Compound & Space group & Case & experimental value & Theory & Volume per atom [Å³/atom] \\
\hline
YZn2Ga2 & I4/mmm & at 1.5 GPa & - & AM05 & 17.3 \\
Pt3Au2 & P-3m1 & - & - & mBEEF & 15.5 \\
BaPt$_2$Zn$_3$ & P6/mmm & - & - & r²SCAN & 19.6 \\
Y$_3$Ru$_2$In & P4/mmm & - & - & HSE06 & 21.8 \\
Hg$_2$ZnSe$_3$ & Imm2 & - & - & Stillinger-Weber (force field) & 26.2 \\
caesium silver bismuth chloride double perovskite & Fm$\bar{3}$m & - & volume 31.43 Å³/atom (293 K, diffraction) & SCAN+rVV10 & 30.7 \\
CsCu$_2$BiCl$_6$ & R$\bar{3}$ & uniaxial strain ε = -3% along [0001] & - & LDA & 30.4 \\
Ta$_3$TiC$_2$Sn$_2$ & P3m1 & - & - & TM & 15.2 \\
Rb$_5$CuSb$_2$ & R$\bar{3}$m & - & - & PBEsol & 38.7 \\
NbTi$_3$Si$_2$Ge$_2$ & Pm & - & - & PBEsol & 15.2 \\
CsScO$_2$ & P6$_3$/mmc & - & - & LDA & 15.3 \\
Sc$_2$RuIn & P4/mmm & P = 1.5 GPa & Sc2RuIn (P4/mmm) at ambient pressure: volume 19.23 Å³/atom (293 K, diffraction) & mBEEF & 19.1 \\
antifluorite dimagnesium silicide & - & uniaxial strain ε = +2% along [111] & unstrained Mg2Si (Fm-3m): volume 21.22 Å³/atom (diffraction) & vdW-DF-C09 & 21.8 \\
BeHg$_2$Te$_3$ & Cmc2$_1$ & - & - & PBEsol & 29.5 \\
Mg5Ag3 & Cmmm & - & - & r²SCAN & 18.8 \\
ordered SnS$_{0.8}$Te$_{0.2}$ & R$\bar{3}$m & - & - & LDA & 24.5 \\
Sr$_2$AuAs & Fm$\bar{3}$m & - & - & PBEsol & 26.6 \\
Ga$_3$PAsSb & Imm2 & - & - & MS0 & 23.9 \\
ordered CaAuP$_{0.5}$Sb$_{0.5}$ & P3m1 & P = 2 GPa & - & SevenNet-l3i5 (machine-learned potential) & 22.7 \\
L10 MgIn & - & - & volume 23.03 Å³/atom (diffraction) & HSE06 & 23.1 \\
TaMoVCrC$_2$ & P4mm & - & - & r²SCAN & 11.4 \\
CdHgZnTe$_3$ & Imm2 & - & - & WC & 32.0 \\
MoNb$_6$Pd & I4/mmm & - & - & PBEsol & 16.9 \\
InGa3P2Sb2 & P-4m2 & - & - & r²SCAN & 25.6 \\